Simulation summary

## ordered Cd0.5Hg0.5S0.5Se0.5 in #17, (1+1) SL
PET-MAD-S 1.6 (machine-learned potential) results
shear modulus (Hill average): 13.72 GPa
Young's modulus (Hill average): 37.79 GPa
Poisson's ratio (Hill average): 0.377
longitudinal speed of sound in a polycrystal: 3.298 km/s
transverse speed of sound in a polycrystal: 1.464 km/s
elastic Debye temperature: 163.0 K

## Co2NiCu in #10
EAM (force field) results
shear modulus (Hill average): 68.78 GPa
Young's modulus (Hill average): 181.5 GPa
Poisson's ratio (Hill average): 0.319
longitudinal speed of sound in a polycrystal: 5.402 km/s
transverse speed of sound in a polycrystal: 2.784 km/s
elastic Debye temperature: 414.4 K

## NbCoPtAl in #47
MACE-MPA-0 (machine-learned potential) results
shear modulus (Hill average): 68.98 GPa
Young's modulus (Hill average): 185.4 GPa
highest zone-centre vibration of the computed cell: 322.0 cm⁻¹
Poisson's ratio (Hill average): 0.344
longitudinal speed of sound in a polycrystal: 5.192 km/s
transverse speed of sound in a polycrystal: 2.530 km/s

## Pd2SnPtTe4 in #2, (2+2) SL
PET-OMAD-S (machine-learned potential) results
shear modulus (Hill average): 17.47 GPa
Young's modulus (Hill average): 47.60 GPa

## PtRuNi2Si2Ge2 in #1, (2+2) SL
PET-OMat-S (machine-learned potential) results
shear modulus (Hill average): 61.20 GPa
Young's modulus (Hill average): 162.5 GPa
Poisson's ratio (Hill average): 0.328
longitudinal speed of sound in a polycrystal: 5.148 km/s
transverse speed of sound in a polycrystal: 2.606 km/s
elastic Debye temperature: 359.5 K

## ordered MgTe0.5Se0.5 in #129, (2+2) SL
SevenNet-l3i5 (machine-learned potential) results
shear modulus (Hill average): 24.60 GPa
Young's modulus (Hill average): 62.16 GPa
Poisson's ratio (Hill average): 0.263
longitudinal speed of sound in a polycrystal: 4.149 km/s
transverse speed of sound in a polycrystal: 2.352 km/s
elastic Debye temperature: 270.6 K

## cubic barium chloride
DFT (LDA) results
shear modulus (Hill average): 13.56 GPa
Young's modulus (Hill average): 36.58 GPa
elastic constant C11: 63.21 GPa
elastic constant C12: 29.08 GPa
elastic constant C44: 11.61 GPa
Poisson's ratio (Hill average): 0.349

## ordered Cd0.25Mg0.25Zn0.5Se0.5S0.5 in #156, (2+2) SL
PET-OMat-S+D3(BJ) (machine-learned potential) results
shear modulus (Hill average): 21.30 GPa
Young's modulus (Hill average): 57.09 GPa
elastic constant C11: 87.40 GPa
elastic constant C12: 46.46 GPa
elastic constant C13: 39.54 GPa
elastic constant C33: 110.1 GPa

## 2H-WSe2 in P63/mmc
GFN1-xTB (tight binding) results
shear modulus (Hill average): 40.05 GPa
Young's modulus (Hill average): 96.67 GPa
elastic constant C11: 183.2 GPa
elastic constant C12: 24.11 GPa
elastic constant C13: 11.90 GPa
elastic constant C33: 77.22 GPa
measured: WSe2 (2H, P63/mmc): C33 52.1 GPa (few layers, 300 K, Raman spectroscopy with linear chain analysis); WSe2 (P63/mmc): Young's modulus 258.6 GPa (monolayer)

## TaNb5C3N3 in #189, (2+2) SL
SevenNet-0 (machine-learned potential) results
shear modulus (Hill average): 87.48 GPa
Young's modulus (Hill average): 237.1 GPa
elastic constant C11: 383.7 GPa
elastic constant C12: 239.5 GPa
elastic constant C13: 195.8 GPa
elastic constant C33: 424.7 GPa

## ordered TiTa0.5Nb0.5Mo2 in #11, (2+2) SL
MACE-MPA-0 (machine-learned potential) results
shear modulus (Hill average): 65.09 GPa
Young's modulus (Hill average): 177.2 GPa

## ordered Ta2Mo0.5W0.5Co in #129, (2+2) SL
PET-OMat-S (machine-learned potential) results
shear modulus (Hill average): 87.26 GPa
Young's modulus (Hill average): 229.0 GPa

## Ag4CoCuSn2 in #6, (1+1) SL
PET-OMat-S (machine-learned potential) results
shear modulus (Hill average): 19.12 GPa
Young's modulus (Hill average): 53.22 GPa
highest zone-centre vibration of the computed cell: 200.8 cm⁻¹

## Zr3CN in R32
MACE-MPA-0 (machine-learned potential) results
shear modulus (Hill average): 94.53 GPa
Young's modulus (Hill average): 242.4 GPa
elastic constant C11: 313.3 GPa
elastic constant C12: 118.4 GPa
elastic constant C13: 119.5 GPa
elastic constant C33: 330.0 GPa

## B2 potassium chloride
r2SCAN+D3(BJ) results
shear modulus (Hill average): 14.71 GPa
Young's modulus (Hill average): 36.89 GPa
elastic constant C11: 57.60 GPa
elastic constant C12: 8.73 GPa
elastic constant C44: 10.34 GPa
Poisson's ratio (Hill average): 0.254
measured: KCl (Fm-3m): Young's modulus 24 GPa (298 K, forged single crystal); KCl (NaCl structure, Fm-3m): shear modulus 9.51 GPa (polycrystal, 298 K, Voigt-Reuss-Hill average of single-crystal constants, from single-crystal elastic constants); KCl (rock salt, Fm-3m): Poisson's ratio 0.28 (298 K, Hill average from single-crystal elastic constants, ultrasonic pulse)

## Cs2CdPbBr6 in #123, (1+1) SL
PET-OMAD-S (machine-learned potential) results
shear modulus (Hill average): 9.19 GPa
Young's modulus (Hill average): 24.33 GPa
Poisson's ratio (Hill average): 0.323
longitudinal speed of sound in a polycrystal: 2.708 km/s
transverse speed of sound in a polycrystal: 1.384 km/s
elastic Debye temperature: 138.7 K

## Zn3Cd3S2Se2Te2 in Pm, 1 + 1 superlattice
Stillinger-Weber (force field) results
shear modulus (Hill average): 31.22 GPa
Young's modulus (Hill average): 80.57 GPa

## ordered Sn0.25Ge0.75Se in #8
PET-OMat-S (machine-learned potential) results
shear modulus (Hill average): 18.35 GPa
Young's modulus (Hill average): 46.26 GPa
highest zone-centre vibration of the computed cell: 191.2 cm⁻¹
Poisson's ratio (Hill average): 0.261
longitudinal speed of sound in a polycrystal: 3.239 km/s
transverse speed of sound in a polycrystal: 1.843 km/s

## ordered Na0.5Li0.5AlS2 in #156, (1+1) SL
SevenNet-l3i5 (machine-learned potential) results
shear modulus (Hill average): 14.19 GPa
Young's modulus (Hill average): 37.55 GPa
elastic constant C11: 65.77 GPa
elastic constant C12: 33.67 GPa
elastic constant C13: 17.54 GPa
elastic constant C33: 54.62 GPa

## HfMoCN in #156, (1+1) SL
PET-OMAD-S (machine-learned potential) results
shear modulus (Hill average): 150.9 GPa
Young's modulus (Hill average): 381.5 GPa
highest zone-centre vibration of the computed cell: 668.7 cm⁻¹
Poisson's ratio (Hill average): 0.264
longitudinal speed of sound in a polycrystal: 6.486 km/s
transverse speed of sound in a polycrystal: 3.673 km/s

## Mo6AlIr in P-4m2, 2 + 2 superlattice
PET-MAD-S 1.6 (machine-learned potential) results
shear modulus (Hill average): 107.8 GPa
Young's modulus (Hill average): 273.5 GPa
Poisson's ratio (Hill average): 0.269
longitudinal speed of sound in a polycrystal: 5.613 km/s
transverse speed of sound in a polycrystal: 3.156 km/s
elastic Debye temperature: 421.6 K

## ordered AlAs0.5P0.5 in #47, (3+3) SL
PET-OMAD-S (machine-learned potential) results
shear modulus (Hill average): 42.35 GPa
Young's modulus (Hill average): 110.4 GPa
Poisson's ratio (Hill average): 0.303
longitudinal speed of sound in a polycrystal: 6.196 km/s
transverse speed of sound in a polycrystal: 3.291 km/s
elastic Debye temperature: 426.0 K

## Co2Cu2AlIn in P3m1, 1 + 1 superlattice
SevenNet-0 (machine-learned potential) results
shear modulus (Hill average): 41.30 GPa
Young's modulus (Hill average): 112.2 GPa
elastic constant C11: 207.7 GPa
elastic constant C12: 135.4 GPa
elastic constant C13: 73.22 GPa
elastic constant C33: 212.2 GPa

## NaAgAu2O2 in #67, (1+1) SL
DFT-PBEsol results
shear modulus (Hill average): 3.61 GPa
Young's modulus (Hill average): 10.63 GPa
Poisson's ratio (Hill average): 0.472
longitudinal speed of sound in a polycrystal: 2.809 km/s
transverse speed of sound in a polycrystal: 0.647 km/s
elastic Debye temperature: 84.16 K

## BaSrCl4 in P4/mmm, 1 + 1 superlattice
DFT-PBE results
shear modulus (Hill average): 12.11 GPa
Young's modulus (Hill average): 32.26 GPa
Poisson's ratio (Hill average): 0.332
longitudinal speed of sound in a polycrystal: 3.850 km/s
transverse speed of sound in a polycrystal: 1.931 km/s
elastic Debye temperature: 204.7 K

## Co2NiPtSi4 in #25, (1+1) SL
PET-OMat-S (machine-learned potential) results
shear modulus (Hill average): 60.75 GPa
Young's modulus (Hill average): 164.4 GPa
Poisson's ratio (Hill average): 0.354
longitudinal speed of sound in a polycrystal: 5.726 km/s
transverse speed of sound in a polycrystal: 2.725 km/s
elastic Debye temperature: 395.6 K

## ordered Ta0.5Nb0.5C in #187
PET-MAD-S 1.6 (machine-learned potential) results
shear modulus (Hill average): 82.86 GPa
Young's modulus (Hill average): 221.7 GPa
elastic constant C11: 403.1 GPa
elastic constant C12: 116.5 GPa
elastic constant C13: 114.9 GPa
elastic constant C33: 571.5 GPa

## ordered ZnS0.5Te0.25Se0.25 in #115, (1+1) SL
Stillinger-Weber (force field) results
shear modulus (Hill average): 35.17 GPa
Young's modulus (Hill average): 93.41 GPa
elastic constant C11: 153.2 GPa
elastic constant C12: 59.39 GPa
elastic constant C13: 70.35 GPa
elastic constant C33: 112.7 GPa

## WGeSi in #107
PET-OMAD-S (machine-learned potential) results
shear modulus (Hill average): 153.1 GPa
Young's modulus (Hill average): 365.6 GPa
elastic constant C11: 361.7 GPa
elastic constant C12: 119.4 GPa
elastic constant C13: 96.30 GPa
elastic constant C33: 451.8 GPa

## Al2AsPS4Se4 in #81, (2+2) SL
PET-MAD-S 1.6+D3(BJ) (machine-learned potential) results
shear modulus (Hill average): 8.84 GPa
Young's modulus (Hill average): 22.87 GPa
elastic constant C11: 63.92 GPa
elastic constant C12: 1.44 GPa
elastic constant C13: 11.09 GPa
elastic constant C33: 16.85 GPa

## La2Y2SbBi3 in #123, (1+1) SL
PET-OMAD-S+D3(BJ) (machine-learned potential) results
shear modulus (Hill average): 18.73 GPa
Young's modulus (Hill average): 50.00 GPa
highest zone-centre vibration of the computed cell: 148.5 cm⁻¹

## ordered Sr0.5Ca0.5FeO2 in #123, (1+1) SL
PET-OMat-S (machine-learned potential) results
shear modulus (Hill average): 52.43 GPa
Young's modulus (Hill average): 133.2 GPa
elastic constant C11: 220.6 GPa
elastic constant C12: 115.3 GPa
elastic constant C13: 24.71 GPa
elastic constant C33: 149.6 GPa